First-principles data

| compound | space group | case | theory | remark | result | experiment |
|---|---|---|---|---|---|---|
| SrRuRhSi2 | I-4m2 | - | r2SCAN | - | room-temperature resistivity 22.1 μΩ cm | - |
| zinc silicon arsenide (ZnSiAs2) | R3m | pressure: 6 GPa | r2SCAN | - | density of states within about 0.2 eV of the Fermi energy 0.100 states/eV per atom | - |
| Sr3Sc4O9 | R3 | - | rVV10 | doubtful: it includes the strain energy of another functional's geometry | ΔHf -3.47 eV/atom | - |
| ReFeB2 | Amm2 | - | SevenNet-l3i5 (machine-learned potential) | - | bulk modulus K 299 GPa | - |
| Cd2Si3GeO10 | P-1 | - | DD-r2SCANH | - | computed Eg 6.32 eV | - |
| Ga2TaNbO8 | Cm | - | AM05 | - | computed Eg 3.70 eV | - |
| strontium dicarbide (SrC2) | C2/m | - | PBEsol | - | average volume per atom 18.7 Å3/atom | SrC2 (I4/mmm): volume 19.09 Å³/atom (diffraction) |
| Cd4SnSe5 | I4/mmm | - | PET-OMat-S (machine-learned potential) | - | elastic stiffness constant C44 23.22 GPa; νH 0.288; longitudinal wave velocity of the polycrystalline aggregate 3.732 km s⁻¹; shear sound speed (polycrystalline) 2.035 km s⁻¹; Debye temperature ΘD from the average sound velocity 232.7 K | - |